First-principles data

## TiCr3O6 (R3)
PET-OMat-S (machine-learned potential) results
C44: 98.25 GPa
Voigt-Reuss-Hill Poisson ratio ν_VRH: 0.256
aggregate compressional wave velocity V_P: 7.543 km/s
polycrystalline transverse sound velocity: 4.322 km/s
Debye characteristic temperature from elastic data: 652.0 K

## Al6NiCo2 (P-3m1)
SevenNet-0 (machine-learned potential) results
C44: 45.13 GPa

## InCuS2 (P6_3/mmc)
SevenNet-l3i5 (machine-learned potential) results
C44: 3.86 GPa
Voigt-Reuss-Hill Poisson ratio ν_VRH: 0.391

## Cu2CoMnO4 (I-4m2)
PET-OMat-S (machine-learned potential) results
remark: doubtful: it relaxed to a cell whose proportions differ from the given one's by over 8%
C44: 35.94 GPa
Voigt-Reuss-Hill Poisson ratio ν_VRH: 0.348
aggregate compressional wave velocity V_P: 5.444 km/s
polycrystalline transverse sound velocity: 2.631 km/s
Debye characteristic temperature from elastic data: 402.2 K

## Hg2SeTe (R3m)
r2SCAN results
remark: doubtful
C44: 11.39 GPa
Voigt-Reuss-Hill Poisson ratio ν_VRH: 0.366
aggregate compressional wave velocity V_P: 2.813 km/s
polycrystalline transverse sound velocity: 1.291 km/s
Debye characteristic temperature from elastic data: 135.7 K

## TiMo2N3 (P-6m2)
PET-OMat-S (machine-learned potential) results
C44: 158.0 GPa
Voigt-Reuss-Hill Poisson ratio ν_VRH: 0.264
aggregate compressional wave velocity V_P: 8.393 km/s
polycrystalline transverse sound velocity: 4.750 km/s
Debye characteristic temperature from elastic data: 729.7 K

## Al2TiLa3O9 (P4/mmm)
MACE-MPA-0 (machine-learned potential) results
C44: 117.1 GPa

## PtCoNiSi6 (P3m1)
SevenNet-0 (machine-learned potential) results
C44: 15.37 GPa

## Ti (Fm-3m)
BLYP results
C44: 53.62 GPa
Voigt-Reuss-Hill Poisson ratio ν_VRH: 0.363
aggregate compressional wave velocity V_P: 5.821 km/s
polycrystalline transverse sound velocity: 2.698 km/s
Debye characteristic temperature from elastic data: 346.5 K
measured: Ti (P63/mmc): longitudinal speed of sound = 6.16 km/s (polycrystal); Ti (hcp, P63/mmc): Poisson's ratio = 0.33; Ti (phase not stated): transverse speed of sound = 3125 m/s (polycrystal, 293 K, isotropic, unbounded solid); Ti (α, A3, P63/mmc): Debye temperature = 415 K

## Fe3TeO6 (R-3)
CHGNet 0.3.0 (machine-learned potential) results
remark: not the ground state; doubtful: it relaxed to a cell whose proportions differ from the given one's by over 8%
C44: 28.25 GPa
Voigt-Reuss-Hill Poisson ratio ν_VRH: 0.390
aggregate compressional wave velocity V_P: 5.131 km/s
polycrystalline transverse sound velocity: 2.183 km/s
Debye characteristic temperature from elastic data: 319.8 K

## Fe6TiSi6 (P6/mmm)
PET-OMat-S (machine-learned potential) results
C44: 113.8 GPa
Voigt-Reuss-Hill Poisson ratio ν_VRH: 0.284
aggregate compressional wave velocity V_P: 7.138 km/s
polycrystalline transverse sound velocity: 3.920 km/s
Debye characteristic temperature from elastic data: 567.6 K

## Nb2LiCsO6 (P4/mmm)
MACE-MPA-0 (machine-learned potential) results
C44: 69.47 GPa
Voigt-Reuss-Hill Poisson ratio ν_VRH: 0.267
aggregate compressional wave velocity V_P: 7.347 km/s
polycrystalline transverse sound velocity: 4.145 km/s
Debye characteristic temperature from elastic data: 575.3 K

## CdBe3O4 (I-42m), on the lattice of Be3ZnO4
MACE-MPA-0 (machine-learned potential) results
C44: 110.0 GPa
Voigt-Reuss-Hill Poisson ratio ν_VRH: 0.346
aggregate compressional wave velocity V_P: 8.287 km/s
polycrystalline transverse sound velocity: 4.025 km/s
Debye characteristic temperature from elastic data: 668.4 K

## HfN (Fm-3m), on the lattice of InN
optB88-vdW results
C44: 95.76 GPa
Voigt-Reuss-Hill Poisson ratio ν_VRH: 0.229
aggregate compressional wave velocity V_P: 5.040 km/s
polycrystalline transverse sound velocity: 2.988 km/s
Debye characteristic temperature from elastic data: 419.0 K
measured: unstrained HfN (B1, Fm-3m): Debye temperature = 421 K (calorimetric, computed per mole of metal atoms only, low-temperature specific heat); unstrained HfN (cubic, Fm-3m): Poisson's ratio = 0.25; unstrained HfN (rock salt, Fm-3m): C44 = 150 GPa

## ZnHgSSe (R3m)
SevenNet-l3i5+D3(BJ) (machine-learned potential) results
C44: 11.93 GPa
Voigt-Reuss-Hill Poisson ratio ν_VRH: 0.386
aggregate compressional wave velocity V_P: 3.387 km/s
polycrystalline transverse sound velocity: 1.462 km/s
Debye characteristic temperature from elastic data: 170.2 K

## Co3VLi2O8 (R3m)
PET-OMat-S (machine-learned potential) results
C44: 61.58 GPa
Voigt-Reuss-Hill Poisson ratio ν_VRH: 0.271
aggregate compressional wave velocity V_P: 6.835 km/s
polycrystalline transverse sound velocity: 3.831 km/s
Debye characteristic temperature from elastic data: 599.9 K